First-principles data

| crystal | space group | case | lab value | method | remark | result |
|---|---|---|---|---|---|---|
| Ca₂Pt₇GaP₃ | F222, #22 | - | - | optB88-vdW | - | density of electronic states g(E) within roughly 0.4 eV on either side of the Fermi level 0.336 states/eV per atom |
| CrRu₂Pt₃ | Amm2, #38 | - | - | LDA | - | density of electronic states g(E) within roughly 0.4 eV on either side of the Fermi level 1.102 states/eV per atom |
| Cs₂Cd₂AsBi | P4mm, #99 | Al dopant on a Cd site (Al_Cd), 1 in every 8 substituted | - | PBEsol | - | density of electronic states g(E) within roughly 0.4 eV on either side of the Fermi level 0.125 states/eV per atom |
| PtPd₂Au | C2/m, #12 | In dopant on an Au site (In_Au), 1 in every 9 substituted | - | r2SCAN | - | density of electronic states g(E) within roughly 0.4 eV on either side of the Fermi level 1.152 states/eV per atom |
| Ba₂ZnAl₂ | C2/m, #12 | Hg dopant on a Zn site (Hg_Zn), 1 in every 7 substituted | - | PBEsol | - | density of electronic states g(E) within roughly 0.4 eV on either side of the Fermi level 0.778 states/eV per atom |
| alpha-YC₂ | - | O dopant on a C site (O_C), 1 in every 16 substituted | - | HSE06 | - | density of electronic states g(E) within roughly 0.4 eV on either side of the Fermi level 0.207 states/eV per atom |
| ScZr₉In₂ | P4/mmm, #123 | Mg dopant on an In site (Mg_In), 1 in every 8 substituted | - | PBEsol | - | density of electronic states g(E) within roughly 0.4 eV on either side of the Fermi level 1.086 states/eV per atom |
| Ru₃Pt | P6₃/mmc, #194 | Pd dopant on a Ru site (Pd_Ru), 1 in every 18 substituted | - | r2SCAN+SOC | - | density of electronic states g(E) within roughly 0.4 eV on either side of the Fermi level 1.099 states/eV per atom |
| NiCu₃ | I4/mmm, #139 | Li dopant on a Ni site (Li_Ni), 1 in every 8 substituted | - | r2SCAN | - | density of electronic states g(E) within roughly 0.4 eV on either side of the Fermi level 0.497 states/eV per atom |
| NiTa₂Se₆ | - | Br dopant on a Se site (Br_Se) (site 2 of 3) in a sheet, 1 in every 18 substituted | - | PBEsol | - | density of electronic states g(E) within roughly 0.4 eV on either side of the Fermi level 0.244 states/eV per atom |
| Au₁₃Cu₃ | Amm2, #38 | neutral Cu vacancy (V_Cu) (next to 10 Au and 2 Cu), 32-site supercell | - | vdW-DF3-opt2 | - | density of electronic states g(E) within roughly 0.4 eV on either side of the Fermi level 0.287 states/eV per atom |
| FeGe₂ | I4/mcm, #140 | Rh dopant on a Fe site (Rh_Fe), 1 in every 8 substituted | - | PBEsol | - | density of electronic states g(E) within roughly 0.4 eV on either side of the Fermi level 0.546 states/eV per atom; degree of spin polarisation around EF -27.50 %; cell spin magnetic moment 7.136 μB; largest local magnetic moment (spin contribution) 1.477 μB |
| L12 NbRu₃ | - | Ta dopant on a Nb site (Ta_Nb), 1 in every 8 substituted | - | r2SCAN+SOC | - | density of electronic states g(E) within roughly 0.4 eV on either side of the Fermi level 1.056 states/eV per atom |
| Pt5Pd3 | P4/mmm | - | - | SG4 | - | density of electronic states g(E) within roughly 0.4 eV on either side of the Fermi level 1.585 states/eV per atom |
| Mg2WPd9 | P4/mmm | Al substituting for Mg, 1 in 8 | - | r2SCAN | - | density of electronic states g(E) within roughly 0.4 eV on either side of the Fermi level 0.582 states/eV per atom |
| Zr₃Pt₅ | P4/mmm, #123 | Ti dopant on a Zr site (Ti_Zr) (14-fold site), 1 in every 12 substituted | - | optPBE-vdW | - | density of electronic states g(E) within roughly 0.4 eV on either side of the Fermi level 0.492 states/eV per atom |
| Sc4BiTe2Se | P2/m | - | - | BEEF-vdW | - | density of electronic states g(E) within roughly 0.4 eV on either side of the Fermi level 0.623 states/eV per atom |
| CuPd₅AuSn | Amm2, #38 | - | - | LDA | - | density of electronic states g(E) within roughly 0.4 eV on either side of the Fermi level 0.508 states/eV per atom |
| La₄BiAsSe₂ | P2/m, #10 | - | - | PBEsol | - | density of electronic states g(E) within roughly 0.4 eV on either side of the Fermi level 0.442 states/eV per atom; shear modulus (VRH average) 36.50 GPa; Hill-averaged Young's modulus 92.87 GPa; VRH Poisson's ratio 0.272 |
| FeB | Cmcm, #63 | - | FeB (Pnma): ordered moment = 1.1 μB (for Fe, 4 K, magnetisation) | r2SCAN | - | density of electronic states g(E) within roughly 0.4 eV on either side of the Fermi level 0.481 states/eV per atom; degree of spin polarisation around EF -48.02 %; largest local magnetic moment (spin contribution) 2.038 μB |
| Hf₂NbPd₉ | P4/mmm, #123 | neutral Hf vacancy (V_Hf), 24-site supercell | - | HSE12s | - | density of electronic states g(E) within roughly 0.4 eV on either side of the Fermi level 0.171 states/eV per atom |
| TaW₂Mo₂Si₁₀ | I4/mmm, #139 | Sn dopant on a Si site (Sn_Si) (next to 5 Si, 1 Ta and 4 W), 2.5% Sn doping | - | SOGGA11 | - | density of electronic states g(E) within roughly 0.4 eV on either side of the Fermi level 0.180 states/eV per atom |
| Mn3Cu4Ge2 | P-62m | As substituting for Ge, 1 in 6 | - | HSE06 | - | density of electronic states g(E) within roughly 0.4 eV on either side of the Fermi level 0.219 states/eV per atom; degree of spin polarisation around EF -1.92 %; largest local magnetic moment (spin contribution) 3.946 μB |
| TiCuSb | I4/mmm, #139 | neutral Cu vacancy (V_Cu), 30-site supercell | - | PBEsol | - | density of electronic states g(E) within roughly 0.4 eV on either side of the Fermi level 0.616 states/eV per atom |
| HfZr₅In₆ | Immm, #71 | Ta dopant on a Zr site (Ta_Zr) (site 3 of 3), 1 in every 15 substituted | - | GAM | - | density of electronic states g(E) within roughly 0.4 eV on either side of the Fermi level 0.725 states/eV per atom |
| BaSr₃Pd | Pm3̄m, #221 | Rb dopant on a Ba site (Rb_Ba), 1 in every 8 substituted | - | r2SCAN+SOC | - | density of electronic states g(E) within roughly 0.4 eV on either side of the Fermi level 0.832 states/eV per atom |
| AlB2-type TiB₂ | P6/mmm, #191 | Se dopant on a B site (Se_B), 1 in every 16 substituted | - | PBEsol | - | density of electronic states g(E) within roughly 0.4 eV on either side of the Fermi level 0.278 states/eV per atom |
| Ag3GaBi3S8 | R-3m | - | - | HSE06 | - | density of electronic states g(E) within roughly 0.4 eV on either side of the Fermi level 0.231 states/eV per atom |
| ZrTiTe4 | P2/m | In substituting for Zr, 1 in 4 | - | OFR2 | - | density of electronic states g(E) within roughly 0.4 eV on either side of the Fermi level 0.405 states/eV per atom |
| Pt12GaSn3 | P4/mmm | Au substituting for Pt (site 2 of 5), 1 in 24 | - | r2SCAN+rVV10+SOC | - | density of electronic states g(E) within roughly 0.4 eV on either side of the Fermi level 0.333 states/eV per atom |
| 1T'-TaTe2 | C2/m | As substituting for Te (site 2 of 3), 1 in 18 | - | HSE06+D3(BJ) | doubtful: the cells may differ in a second way, such as a distortion that only some of them made, so their differences needn't come from the stated change | density of electronic states g(E) within roughly 0.4 eV on either side of the Fermi level 0.272 states/eV per atom |
| Ti₂SiMoC₄ | P3m1, #156 | Pb dopant on a Si site (Pb_Si) (site 1 of 2), 1 in every 6 substituted | - | vdW-DF2 | - | density of electronic states g(E) within roughly 0.4 eV on either side of the Fermi level 0.397 states/eV per atom |